{"compound": "CaLa2S4", "space_group": "Pnma", "method": "HSE", "calculated minimum direct energy gap [eV]": 2.62, "calculated E_gap with SO coupling [eV]": 2.61, "lab value": "CaLa2S4 (Th3P4 type, I-43d): band gap 2.7 eV (powder)"}
{"compound": "K2Cr(CO3)(PO4)", "space_group": "P21/m", "method": "r2SCAN+U", "me* [m_e]": 1.50}
{"compound": "orthorhombic AlAg", "space_group": "Pmmn, no. 59", "method": "r²SCAN", "volume-normalized absorption cross section of a small nanosphere in water (400–700 nm) [μm²/μm³]": 11, "volume-normalized absorption cross section of a small nanosphere in water (700–1350 nm) [μm²/μm³]": 2.9}
{"compound": "triclinic C8H7BaNO5", "space_group": "P-1, no. 2", "method": "r2SCAN+rVV10", "mean Ba Bader volume [Å³]": 24.6, "mean C Bader volume [Å³]": 9.0, "mean O Bader volume [Å³]": 16.6, "mean N Bader volume [Å³]": 14.5, "mean H Bader volume [Å³]": 3.8}
{"compound": "monoclinic InAu2CoO6", "space_group": "C2/c, no. 15", "method": "r2SCAN+U", "average volume per atom [Å^3/atom]": 11.4}
{"compound": "orthorhombic SnSrSb", "space_group": "Cmcm, no. 63", "method": "r2SCAN+rVV10", "wavelength at the reflectance minimum [nm]": 680, "dip reflectivity R_dip [%]": 32}
{"compound": "monoclinic C2HO2Cl3", "space_group": "P21/c, no. 14", "method": "r2SCAN+rVV10", "n-type DOS effective mass [m_e]": 11, "effective conduction band density of states (300 K) [cm⁻³]": 9.2e+20, "energy offset of the second conduction band from the first [eV]": 0.00, "effective hole mass [m_e]": 10, "valence band DOS mass [m_e]": 13, "Nv at 300 K [cm⁻³]": 1.2e+21}
{"compound": "orthorhombic InPd3Mg2La3", "space_group": "Amm2, no. 38", "method": "r²SCAN", "mean La Bader volume [Å³]": 24.1, "mean Mg Bader volume [Å³]": 9.4, "mean Pd Bader volume [Å³]": 33.4, "mean In Bader volume [Å³]": 26.3}
{"compound": "orthorhombic GaCo6Mn5", "space_group": "Cmmm, no. 65", "method": "r²SCAN", "elastic tensor component C44 [GPa]": 158, "elastic tensor component C55 [GPa]": 160, "elastic tensor component C66 [GPa]": 79.8}
{"compound": "hexagonal Zn3CuPd2Zr3", "space_group": "P-62m, no. 189", "method": "r²SCAN", "average Zr Bader charge [e]": 1.62, "average Pd Bader charge [e]": -1.63, "average Cu Bader charge [e]": -0.73, "average Zn Bader charge [e]": -0.30}
{"compound": "orthorhombic UPO4Cl", "space_group": "Cmcm, no. 63", "method": "r2SCAN+U", "electron effective mass along a [m_e]": 3.0, "me* along c [m_e]": 16}
{"compound": "cubic URbS3", "space_group": "Pm-3m, no. 221", "method": "r2SCAN+rVV10", "formation energy relative to the convex hull [meV per atom]": 0.0, "energy of cohesion [eV atom⁻¹]": 4.85, "crystal density [g/cm3]": 5.00}
{"compound": "orthorhombic Al13Zn3", "space_group": "Amm2, no. 38", "method": "r²SCAN", "interband ε2 at 3 eV": 7.9, "interband ε2 at 5 eV": 1.4}
{"compound": "trigonal Mo2CrFrO8", "space_group": "P-3m1, no. 164", "method": "HSE", "largest absolute integrated magnetization in any Cr atomic sphere [μ_B]": 2.40}
{"compound": "cubic Pd4YLa", "space_group": "F-43m, no. 216", "method": "r²SCAN", "main component Vzz of the EFG tensor at La [×10²¹ V/m²]": 0.00, "main component Vzz of the EFG tensor at Y [×10²¹ V/m²]": 0.00, "main component Vzz of the EFG tensor at Pd [×10²¹ V/m²]": -11.4, "ηQ(Pd)": 0.00, "Pd quadrupolar coupling magnitude [MHz]": 182, "highest-frequency Pd NQR line [MHz]": 54.6}
{"compound": "PtSn", "space_group": "Pnma", "method": "r²SCAN", "average Pt Bader charge [e]": -0.89, "average Sn Bader charge [e]": 0.89}
{"compound": "trigonal CuGaSe2 (CGSe)", "space_group": "P3m1, no. 156", "method": "r²SCAN", "calculated VBM–CBM gap [eV]": 0.00, "lab value": "CuGaSe2 (I-42d): band gap 1.7 eV (experimental value quoted from Samanta)"}
{"compound": "AlZr4Se8", "space_group": "F-43m", "method": "r²SCAN", "average Al Bader charge [e]": 2.20, "average Zr Bader charge [e]": 1.85, "average Se Bader charge [e]": -1.20}
{"compound": "monoclinic V3ScO9", "space_group": "C2/c, no. 15", "method": "r²SCAN", "VB1–VB2 splitting [eV]": 0.00}
{"compound": "monoclinic PuCe2Rb2S6", "space_group": "C2/m, no. 12", "method": "r2SCAN+rVV10", "D(EF) [per eV per atom]": 1.18}
{"compound": "trigonal Zn2EuP2", "space_group": "P-3m1, no. 164", "method": "r²SCAN", "net spin moment [μ_B/atom]": 1.40, "lab value": "saturation moment per atom 1.36 μB (trigonal CaAl2Si2-type, single crystal, 2 K, SQUID magnetisation isotherm)"}
{"compound": "orthorhombic AlZnMgSc", "space_group": "Pmmm, no. 47", "method": "r²SCAN", "width of the energy range where the principal components of Re ε differ in sign [eV]": 0.00, "mean imaginary part of the interband dielectric function from 800 to 2500 nm": 25}
{"compound": "rhombohedral Mo2N (dimolybdenum nitride)", "space_group": "R-3m, no. 166", "method": "r²SCAN", "D(EF) [per eV per atom]": 0.53}
{"compound": "tetragonal BiGaIn2", "space_group": "P4/mmm, no. 123", "method": "r2SCAN+rVV10", "width of the energy range where the principal components of Re ε differ in sign [eV]": 0.00, "mean imaginary part of the interband dielectric function from 800 to 2500 nm": 72}
{"compound": "Tl2O3", "space_group": "R-3c", "method": "r²SCAN", "interband ε2 at 3 eV": 3.1, "interband ε2 at 5 eV": 5.0}
{"compound": "C16H11NOS", "space_group": "Cc", "method": "r2SCAN+rVV10", "formation energy relative to the convex hull [meV per atom]": 219, "energy of cohesion [eV atom⁻¹]": 5.34, "crystal density [g/cm3]": 1.46}
{"compound": "orthorhombic CeN6H30B3", "space_group": "P21212, no. 18", "method": "r2SCAN+rVV10", "average N Bader charge [e]": -1.18, "average H Bader charge [e]": -0.01, "average Ce Bader charge [e]": 2.14, "average B Bader charge [e]": 1.77}
{"compound": "orthorhombic CuAcSrO4", "space_group": "Cmcm, no. 63", "method": "r2SCAN shifted to the HSE06 gap", "na(589 nm)": 4.06, "index of refraction along b at a wavelength of 589 nm": 2.91, "n (E ∥ c, λ = 589 nm)": 4.50}
{"compound": "monoclinic Al2La3Si4", "space_group": "C2/m, no. 12", "method": "r²SCAN", "plasma frequency [eV]": 3.86, "Fermi velocity vF (rms) [×10⁵ m/s]": 4.99, "ρλ [×10⁻¹⁶ Ω m²]": 18.0, "smallest principal plasma frequency [eV]": 3.21, "maximum Drude plasma frequency [eV]": 4.34, "electrical resistivity times electron mean free path (ρ·λ) for transport along the best axis [×10⁻¹⁶ Ω m²]": 14.7}
{"compound": "orthorhombic GdPS", "space_group": "Pnma, no. 62", "method": "r²SCAN", "mean Gd Bader volume [Å³]": 16.1, "mean P Bader volume [Å³]": 21.1, "mean S Bader volume [Å³]": 24.5}
{"compound": "rhombohedral Ti3RhSe6", "space_group": "R-3, no. 148", "method": "r²SCAN", "mean imaginary part of the interband dielectric function from 800 to 2500 nm": 25}
{"compound": "Al2SiO4F2", "space_group": "Pnma", "method": "r²SCAN", "K0 [GPa]": 165, "lab value": "bulk modulus 170.1 GPa (topaz, single crystal, 293 K, Reuss value from single-crystal elastic constants)"}